## Ag5Ni (Cmmm, No. 65), with the lattice vectors of PdAg5
SG4 results
density of states within about 0.2 eV of the Fermi level: 0.410 states/eV per atom

## Ta2NbSnSe8 (Pmm2)
r2SCAN+rVV10 results
density of states within about 0.4 eV of the Fermi level: 0.548 states/eV per atom

## 413 MAX phase AlTi4N3, biaxial ε_∥ = +1%, (10-10) plane
GGA-PBEsol results
energy relative to the unstrained cell: 2.895 meV/atom
mean in-plane stress, positive in tension: 4.333 GPa

## Ag10AuPt (Cm, No. 8), uniaxial [010] strain of -0.8%
r²SCAN results
density of states within about 0.4 eV of the Fermi level: 0.273 states/eV per atom
energy relative to the unstrained cell: 0.518 meV/atom
uniaxial stress, positive in tension: -1.189 GPa

## GaRu2Mn (R-3m, No. 166)
MS-PBEl results
computed band gap: 0.0 eV

## Ni5Pt4 (C2/m, No. 12), magnetic ordering: ferromagnetic
r²SCAN results
computed band gap: 0.0 eV

## Sn2Pd2U (I4/mmm, No. 139)
LDA results
density of states within about 0.4 eV of the Fermi level: 1.889 states/eV per atom
largest spin moment on one atom: 2.351 μB

## GaCu2AuMg4 (R-3m, No. 166)
MACE-MPA-0 (machine-learned potential) results
elastic constant C44: 21.80 GPa
Poisson's ratio (Hill average): 0.324
longitudinal speed of sound in a polycrystal: 3.957 km/s
transverse speed of sound in a polycrystal: 2.021 km/s
elastic Debye temperature: 262.3 K

## RuLaNa2O6 (Fm-3m, No. 225)
SCAN results
density of states within about 0.2 eV of the Fermi level: 0.409 states/eV per atom

## NiPt2Pd3Fe2 (Amm2, No. 38)
LDA results
density of states within about 0.2 eV of the Fermi level: 1.127 states/eV per atom
spin polarisation near the Fermi level: -28.33 %
largest spin moment on one atom: 2.806 μB

## CeCs2Cl6 (Fm-3m, No. 225)
PBEsol+U results
transverse speed of sound in a polycrystal: 1.198 km/s
elastic Debye temperature: 124.6 K

## monoclinic Pt3Si, biaxial ε_∥ = +0.75%, (001) plane
r²SCAN results
lattice constant a: 7.736 Å
lattice constant b: 7.919 Å
lattice constant c: 5.383 Å
density: 17.01 g/cm³
mean distance to the nearest neighbour: 2.385 Å
shortest distance from Pt to its first shell of neighbours: 2.342 Å
observed: Pt3Si (C2/m): a = 7.724, b = 7.767, c = 5.39 Å (on the paper's own axes); unstrained Pt3Si (α, low-temperature, GePt3 type, C2/m): density = 17.56 g/cm³

## Sn2VSe6 (C2/m, No. 12)
r2SCAN+D3(BJ) results
lattice constant a: 19.77 Å
lattice constant b: 3.705 Å
lattice constant c: 5.945 Å
density: 5.814 g/cm³
mean distance to the nearest neighbour: 2.610 Å
β of the conventional cell: 90.26 °

## Np (Im-3m, No. 229)
LDA results
density of states within about 0.2 eV of the Fermi level: 3.378 states/eV per atom
mean Fermi velocity: 2.901 10⁵ m/s

## Mn3Ga (P63/mmc)
r2SCAN+rVV10 results
density of states within about 0.2 eV of the Fermi level: 0.826 states/eV per atom
spin polarisation near the Fermi level: -52.59 %
largest spin moment on one atom: 3.551 μB
observed: Mn3Ga (I4/mmm): ordered moment = 2 μB (powder, for Mn, neutron diffraction)

## C4H10Se (P1, No. 1), biaxial ε_∥ = +0.5%, (010) plane
r2SCAN+D3(BJ) results
remark: doubtful
lattice constant b: 5.306 Å
lattice constant c: 10.62 Å